We ran rSCAN on cubic Mn [Im-3m, No. 229] and found that its mean density of states in a window of roughly ±0.2 eV centred on E_F is 1.857 states/eV per atom, its mean magnitude of the group velocity on the Fermi surface is 2.516 10⁵ m/s, its spin polarisation near the Fermi level is 77.76 % and its maximum local spin moment is 1.287 Bohr magnetons. Experiment gives Mn (I-43m) an ordered moment of 0.2 μB (for Mn). We ran LDA on fcc Ir [Fm-3m, No. 225] and found that its volumetric mass density is 23.20 g/cm3, its mean nearest-neighbour distance is 2.690 Å, its unit-cell parameter a is 3.804 Å and its avg. NN distance at the Ir site (12 neighbors) is 2.690 Å. When Ir (Fm-3m) is measured, the density is 22.56 g/cm³ (fcc) and a = 3.839 Å (fcc, 298 K).